We ran r²SCAN on CsLi3Cl4 (Cmcm) and found that its mean atomic volume is 23.1 Å3/atom.
We ran r²SCAN on ScBC (P6₃/mmc) and found that its mean atomic volume is 8.9 Å3/atom.
When NiGe (P4/nmm) is calculated with r²SCAN, the mean atomic volume is 13.0 Å3/atom. Measurements on NiGe (Pnma) find a volume of 13.40 Å³/atom (diffraction).
When tetragonal AgI (P4/nmm) is calculated with r2SCAN+rVV10, the mean atomic volume is 31.1 Å3/atom. In the lab, AgI (P6mm) shows a volume of 34.45 Å³/atom (diffraction).
When KTl₃F₆ (P2₁/c) is calculated with r²SCAN, the mean atomic volume is 19.4 Å3/atom.
We ran r²SCAN on V₄Mn₂Zn₃C₃ (C2/c) and found that its mean atomic volume is 11.7 Å3/atom.
We ran r²SCAN on Cr2CoIr (I4/mmm) and found that its mean atomic volume is 12.8 Å3/atom.
We ran r²SCAN on K₂RuTe₃O₁₂ (R3̄m) and found that its mean atomic volume is 14.3 Å3/atom.
When K2Cu2MnTe4 (C2/m) is calculated with r2SCAN+rVV10, the mean atomic volume is 27.1 Å3/atom.
When SrAgAsO₄ (Cmcm) is calculated with r²SCAN, the mean atomic volume is 15.2 Å3/atom.
When La8CoRuRh2 (P2/m) is calculated with r²SCAN, the mean atomic volume is 32.1 Å3/atom.
When C₂₄H₁₆FeN₁₀Se₂ (P1̄) is calculated with r2SCAN+rVV10, the mean atomic volume is 10.7 Å3/atom.
When C₁₃H₆HgN₄OS₂ (C2/c) is calculated with r2SCAN+rVV10, the mean atomic volume is 12.4 Å3/atom.
When InSnPo (R3̄m) is calculated with r2SCAN+rVV10, the mean atomic volume is 37.2 Å3/atom.
We ran r²SCAN on CsNa₂AuO₂ (Pnnm) and found that its mean atomic volume is 19.9 Å3/atom.
When NpNi₂Si₂ (I4/mmm) is calculated with r²SCAN, the mean atomic volume is 15.1 Å3/atom.
When Mg4PtSn (C2/c) is calculated with r²SCAN, the mean atomic volume is 21.9 Å3/atom.
We ran r²SCAN on PrC₆N₉ (Cmcm) and found that its mean atomic volume is 14.8 Å3/atom. In the lab, PrC6N9 (Cmcm) shows a volume of 14.39 Å³/atom (diffraction).
When Rb₃Cu₂CoF₉ (Cm) is calculated with r2SCAN+U, the mean atomic volume is 13.9 Å3/atom.
When C₃₂H₂₆CoF₆N₂O₆ (P1̄) is calculated with r2SCAN+rVV10, the mean atomic volume is 9.8 Å3/atom.
When Hf2NiGe2 (C2/m) is calculated with r²SCAN, the mean atomic volume is 16.3 Å3/atom.
When Ta3Be2B4 (C2/m) is calculated with r²SCAN, the mean atomic volume is 9.6 Å3/atom.
When CaP2O6 (P21/c) is calculated with r²SCAN, the mean atomic volume is 12.8 Å3/atom. When CaP2O6 (P21/c) is measured, the volume is 12.71 Å³/atom (diffraction).
We ran r²SCAN on SrH2BrF8 (P-1) and found that its mean atomic volume is 13.4 Å3/atom.